Computed values

compound & symmetry & theory & result & experiment \\
\hline
AcTiTaO6 & C2 & r²SCAN & n(Ac 6d) per atom summed over filled states 1.0; Ac 6d-band center vs. VBM (occupied states) -2.57 eV; n(Ac 5f) per atom summed over filled states 0.4; Ac 5f-band center vs. VBM (occupied states) -1.92 eV; n(Ti 3d) per atom summed over filled states 1.9; Ti 3d-band center vs. VBM (occupied states) -2.83 eV & - \\
inverse Heusler CoFe2Si & No. 216 & r²SCAN & net magnetization 1.42 T; spin polarization at E_F -15 % & saturation moment per atom 1.22 μB (polycrystal, 5 K, SQUID magnetometry at 5 T) \\
orthorhombic LaH2At & No. 59 & r²SCAN & cell volume per atom 20.0 Å³/atom & - \\
orthorhombic Sn4Ce3Li4 & No. 71 & HSE06 & calculated bandgap 0.00 eV & - \\
orthorhombic PdRh2La2 & No. 71 & r²SCAN & C_abs/V of a small sphere in water (400–700 nm) 11 μm²/μm³; C_abs/V of a small sphere in water (700–1350 nm) 4.6 μm²/μm³ & - \\
monoclinic Bi2Rb3Br9 & No. 14 & r2SCAN+rVV10 & effective electron mass in the b direction 0.61 m_e; electron effective mass at 7° from the c axis 1.2 m_e; effective electron mass at 7° to the a* axis 1.8 m_e & - \\
In2GeF6 & P-3m1 & r2SCAN shifted to the HSE06 gap & long-wavelength refractive index 1.81; high-frequency dielectric constant ε_∞ 3.27; refractive index at 589 nm 1.86; double refraction at long wavelengths 0.028; birefringence at 589 nm 0.033; Abbe number V_d 20 & - \\
monoclinic Zn8Ir3 & No. 12 & r²SCAN & C_abs/V of a small sphere in water (400–700 nm) 16 μm²/μm³; C_abs/V of a small sphere in water (700–1350 nm) 5.9 μm²/μm³ & - \\
trigonal HgTlSbCl6 & No. 163 & r2SCAN+rVV10 & mean Bader effective charge Q_B of Tl 0.79 e; mean Bader effective charge Q_B of Hg 0.97 e; mean Bader effective charge Q_B of Sb 1.70 e; mean Bader effective charge Q_B of Cl -0.58 e & - \\
orthorhombic CoSr4SbO8 & No. 65 & r2SCAN+U & antiferromagnetic transition temperature 33 K; magnetic ordering temperature in the mean-field approximation 78 K; Weiss temperature -73 K; total magnon bandwidth W_mag 11 meV; largest spin-wave velocity 6.2 km/s & - \\
tetragonal Sn2Sc2BaO & No. 123 & r²SCAN & n(Sn 5p) per atom summed over filled states 3.4; centre of gravity of the occupied Sn 5p states with respect to the Fermi energy -1.51 eV; n(O 2p) per atom summed over filled states 5.0; centre of gravity of the occupied O 2p states with respect to the Fermi energy -4.39 eV & - \\
rhombohedral Ga2ZnAuSc4 & No. 166 & r²SCAN & second-order elastic constant C11 167 GPa; second-order elastic constant C12 61.8 GPa; second-order elastic constant C13 46.2 GPa; second-order elastic constant C33 182 GPa; second-order elastic constant C44 40.4 GPa; second-order elastic constant C14 -20.7 GPa & - \\
double perovskite WMnCa2O6 & - & r2SCAN+U & second-order elastic constant C11 232 GPa; second-order elastic constant C12 102 GPa; second-order elastic constant C13 95.6 GPa; second-order elastic constant C22 247 GPa; second-order elastic constant C23 104 GPa; second-order elastic constant C33 223 GPa & - \\
orthorhombic PdCoCa2O5 & No. 36 & r2SCAN+U shifted to the HSE06 gap & long-wavelength refractive index 2.56; high-frequency dielectric constant ε_∞ 6.55; refractive index at 589 nm 3.00; double refraction at long wavelengths 0.375; birefringence at 589 nm 0.915; photon energy hν at the 1 per micron onset of direct absorption 1.90 eV & - \\
tetragonal Rh4NiLa2Sb3 & No. 115 & r²SCAN & Fermi-level DOS projected onto La 5d orbitals (per eV per La atom) 0.55; Fermi-level DOS projected onto La 4f orbitals (per eV per La atom) 0.069; Fermi-level DOS projected onto Ni 3d orbitals (per eV per Ni atom) 1.41; Fermi-level DOS projected onto Rh 4d orbitals (per eV per Rh atom) 0.64; Fermi-level DOS projected onto Sb 5s orbitals (per eV per Sb atom) 0.017; Fermi-level DOS projected onto Sb 5p orbitals (per eV per Sb atom) 0.31 & - \\
Hf4Fe7Si6 & Im-3m & r²SCAN & NN Fe–Si separation 2.37 Å; NN Hf–Fe separation 2.73 Å & - \\
triclinic PtBi12Cl12 & No. 1 & r2SCAN+rVV10 & energy above the convex hull 23 meV per atom; cohesive energy (E_coh) 2.89 eV/atom; crystallographic density D_x 6.89 g cm⁻³; formation energy per atom including spin-orbit coupling -0.761 eV/atom & - \\
monoclinic Zn3Au2Sr2 & No. 12 & r²SCAN & mean Bader effective charge Q_B of Sr 1.34 e; mean Bader effective charge Q_B of Au -1.26 e; mean Bader effective charge Q_B of Zn -0.06 e & - \\
Rb3NaU2Se6 & C2/m & HSE06 & calculated bandgap 2.16 eV & - \\
rhombohedral cerium(III) formate & No. 160 & r2SCAN+U & V_zz(H) 2.40 ×10²¹ V/m²; (V_xx − V_yy)/V_zz at the H site 0.06; modulus of the hydrogen nuclear quadrupole coupling e²Qq/h 0.166 MHz; maximum hydrogen nuclear quadrupole resonance (NQR) frequency 0.127 MHz; V_zz(C) 4.44 ×10²¹ V/m²; (V_xx − V_yy)/V_zz at the C site 0.60 & - \\
MnCuP & Pnma & r²SCAN & shear modulus G 46.8 GPa; Young's modulus E 122 GPa; Poisson's ratio ν 0.30; crystallographic density D_x 6.15 g cm⁻³; bulk modulus (K) 100 GPa; A_U 0.50 & - \\
monoclinic WVCe2N6 & No. 14 & r²SCAN & interband part of Im ε(ω) at a photon energy of 3 eV 11; interband part of Im ε(ω) at a photon energy of 5 eV 7.5 & - \\
tetragonal PdRh2CaB & No. 123 & r²SCAN & volume dependence of the magnetic moment, ∂ln m/∂ln V 1.45; bulk modulus (K) 157 GPa & - \\
monoclinic MnLaSrN4 & No. 11 & r²SCAN & ratio of bulk to shear moduli (K/G) 2.33; P-wave velocity V_P 4.66 km/s; transverse speed of sound 2.43 km/s; v_m 2.72 km/s; Debye temp. 324 K; amorphous limit of the lattice thermal conductivity 0.85 W/m-K & - \\